How well do first-principles methods describe LaCoAsO (P4/nmm)?

Band gap
- calculated, r2SCAN: 0.00 eV
- lab: 0 eV (metallic, no gap)